intermetallic TiCoMo in Imma was studied in DFT-PBEsol, where its volume equals 14.1 Å³/atom.
Within MACE-MPA-0+D3(BJ) (machine-learned potential), Ba<sub>3</sub>OSi in Imma is found to have a volume of 30.2 Å³/atom.
Within DFT-r2SCAN, ScGa2Al2N5 in R3m (+1% biaxial strain in the (0001) plane) is found to have a volume of 11.8 Å³/atom.
HfPt<sub>4</sub>Se<sub>9</sub>Te in P3m1 (+0.8% biaxial strain in the (0001) plane) was studied in r2SCAN+rVV10+SOC, where its volume equals 22.5 Å³/atom.
stannite CdCu<sub>2</sub>SnTe<sub>4</sub> was studied in r2SCAN+rVV10, where its volume equals 29.7 Å³/atom.
Within WC, intermetallic BaAgBi in P6<sub>3</sub>/mmc is found to have a volume of 32.1 Å³/atom. Experimentally, it has a volume of 32.17 Å³/atom (293 K, diffraction).
Within mBEEF, CaAuAs (calcium gold arsenide) in P-62m is found to have a volume of 21.0 Å³/atom.
diamond (carbon) (+1.2% uniaxial strain along [111]) was studied in PET-OMat-S (machine-learned potential), where its volume equals 5.8 Å³/atom. As measured, unstrained C (Fd-3m) has a volume of 5.67 Å³/atom (diffraction).
Within DFT-PBEsol, intermetallic Nb<sub>5</sub>Mo<sub>3</sub> in Pmm2 is found to have a volume of 16.6 Å³/atom.
Within DFT-HSE06, Cl<sub>3</sub>H<sub>4</sub>NSn in R3 is found to have a volume of 21.0 Å³/atom.
Within mBEEF, InGaAlAs<sub>3</sub> (indium gallium aluminum arsenide) in Cm is found to have a volume of 24.7 Å³/atom.
Within rigid-ion Morse (force field), nickel orthosilicate in Fd-3m (+3% biaxial strain in the (111) plane) is found to have a volume of 9.8 Å³/atom. Measurements on unstrained Ni2SiO4 (Fd-3m) find a volume of 9.30 Å³/atom (296 K, diffraction).
K2CdF6 in Fm-3m was studied in DFT-HSE06, where its volume equals 16.8 Å³/atom.
Within HSEsol, VIr7 in Fm-3m is found to have a volume of 13.6 Å³/atom.
Within DFT-PBEsol, As<sub>2</sub>BiY<sub>3</sub> in P-3m1 (-0.8% biaxial strain in the (0001) plane) is found to have a volume of 25.5 Å³/atom.
Within EAM (force field), intermetallic Cu<sub>5</sub>Pd in R32 is found to have a volume of 12.5 Å³/atom.